With r2SCAN, we obtain for ordered Hf0.125Zr0.875 [Immm] (biaxially strained by +1.2% in the (100) plane) an a-axis lattice constant of 3.120 angstrom, a b-axis length of 10.04 angstrom, a cell parameter along the c axis of 12.01 angstrom, a mass per unit volume of 7.215 g/cm3, an average nearest-neighbor distance ⟨dNN⟩ of 2.986 angstrom and a shortest Zr–neighbor distance in the first coordination shell of 2.949 angstrom.
With r2SCAN, we obtain for alpha-WB [I41/amd] an a-axis lattice constant of 3.133 angstrom, a cell parameter along the c axis of 16.90 angstrom, a mass per unit volume of 15.59 g/cm3, an average nearest-neighbor distance ⟨dNN⟩ of 2.103 angstrom, a shortest W–neighbor distance in the first coordination shell of 2.320 angstrom and a longest W bond length in the first coordination shell of 2.484 angstrom. Measurements on WB (I41/amd) find a = 3.12, c = 16.93 Å (Bg) and a density of 16 g/cm³ (δ, tetragonal).
With PBEsol, we obtain for tetragonal WO3 [P4/ncc] (-0.75% uniaxial strain along [001]) an a-axis lattice constant of 5.283 angstrom, a cell parameter along the c axis of 7.774 angstrom, a mass per unit volume of 7.098 g/cm3, an average nearest-neighbor distance ⟨dNN⟩ of 1.839 angstrom, a shortest O–neighbor distance in the first coordination shell of 1.776 angstrom and a longest O bond length in the first coordination shell of 1.903 angstrom. In experiments on unstrained WO3 (P21/c), the density is 7.16 g/cm³. In experiments on unstrained WO3 (P4/ncc), a = 5.288, c = 7.863 Å (diffraction).
With HSE06, we obtain for monoclinic Ga2S3 [Cc] (+3.6% biaxial strain in the (001) plane) an a-axis lattice constant of 11.68 angstrom, a b-axis length of 6.701 angstrom, a cell parameter along the c axis of 7.051 angstrom, a mass per unit volume of 3.346 g/cm3, an average nearest-neighbor distance ⟨dNN⟩ of 2.250 angstrom and a shortest Ga–neighbor distance in the first coordination shell of 2.211 angstrom. When Ga2S3 (Cc) is measured, a = 11.121, b = 6.409, c = 7.012 Å (powder, synchrotron X-ray diffraction, on the paper's own axes). When unstrained Ga2S3 (Cc) is measured, the density is 3.65 g/cm³ (298 K).
With r2SCAN, we obtain for ordered NiZr0.625Ti0.375 [I4/mmm] an a-axis lattice constant of 6.309 angstrom, a cell parameter along the c axis of 12.21 angstrom, a mass per unit volume of 7.305 g/cm3, an average nearest-neighbor distance ⟨dNN⟩ of 2.638 angstrom, a shortest Zr–neighbor distance in the first coordination shell of 2.597 angstrom and a longest Zr bond length in the first coordination shell of 3.154 angstrom.
Calculations on 4Ha-TaSe2 (biaxially strained by +4.5% in the (0001) plane) with r²SCAN+D3(BJ) yield an a-axis lattice constant of 3.607 angstrom, a cell parameter along the c axis of 25.09 angstrom, a mass per unit volume of 7.963 g/cm3, an average nearest-neighbor distance ⟨dNN⟩ of 2.633 angstrom, a shortest Se–neighbor distance in the first coordination shell of 2.630 angstrom and a longest Se bond length in the first coordination shell of 2.636 angstrom. Experimentally, unstrained TaSe2 (4Ha, P-6m2) has a = 3.43 Å and a density of 8.665 g/cm³.
With PBEsol, we obtain for AlB2-type CrB2 (biaxially strained by +3% in the (0001) plane) an a-axis lattice constant of 3.045 angstrom, a cell parameter along the c axis of 2.812 angstrom, a mass per unit volume of 5.416 g/cm3, an average nearest-neighbor distance ⟨dNN⟩ of 1.922 angstrom, a shortest B–neighbor distance in the first coordination shell of 1.758 angstrom and a longest B bond length in the first coordination shell of 1.758 angstrom. When unstrained CrB2 (P6/mmm) is measured, the density is 5.22 g/cm³ (pycnometry). When unstrained CrB2 (θ, AlB2 type, P6/mmm) is measured, a = 2.969, c = 3.066 Å.
Calculations on Sc4CoAg3 [P4/mmm] (+1.2% [001] uniaxial strain) with PBEsol yield an a-axis lattice constant of 3.204 angstrom, a cell parameter along the c axis of 14.14 angstrom, a mass per unit volume of 6.432 g/cm3, an average nearest-neighbor distance ⟨dNN⟩ of 2.845 angstrom, a shortest Co–neighbor distance in the first coordination shell of 2.713 angstrom and a longest Co bond length in the first coordination shell of 2.713 angstrom.
With r²SCAN+D3(BJ), we obtain for C2N2Se3 [Pnma] (P = 1 GPa) an a-axis lattice constant of 9.748 angstrom, a b-axis length of 13.13 angstrom, a cell parameter along the c axis of 4.321 angstrom, a mass per unit volume of 3.470 g/cm3, an average nearest-neighbor distance ⟨dNN⟩ of 1.523 angstrom and a shortest Se–neighbor distance in the first coordination shell of 1.831 angstrom. In experiments on C2N2Se3 (Pnma), a = 10.14, b = 13.451, c = 4.514 Å (diffraction, on the paper's own axes).
Calculations on Hf2TiPd2Ni2Sb4 [Pm] (at 8 GPa) with r2SCAN yield an a-axis lattice constant of 6.592 angstrom, a b-axis length of 4.004 angstrom, a cell parameter along the c axis of 7.509 angstrom, a mass per unit volume of 10.24 g/cm3 and an average nearest-neighbor distance ⟨dNN⟩ of 2.558 angstrom.
Calculations on Na2SnBrI3 [I4mm] (P = 1.5 GPa) with HSE06 yield an a-axis lattice constant of 6.026 angstrom, a cell parameter along the c axis of 15.29 angstrom, a mass per unit volume of 3.742 g/cm3, an average nearest-neighbor distance ⟨dNN⟩ of 2.851 angstrom, a shortest Sn–neighbor distance in the first coordination shell of 2.783 angstrom and a longest Sn bond length in the first coordination shell of 3.093 angstrom.
With r²SCAN+D3(BJ), we obtain for W2MoReSe8 [Imm2] an a-axis lattice constant of 3.283 angstrom, a b-axis length of 26.11 angstrom, a cell parameter along the c axis of 5.732 angstrom, a mass per unit volume of 8.665 g/cm3, an average nearest-neighbor distance ⟨dNN⟩ of 2.516 angstrom and a shortest Se–neighbor distance in the first coordination shell of 2.481 angstrom.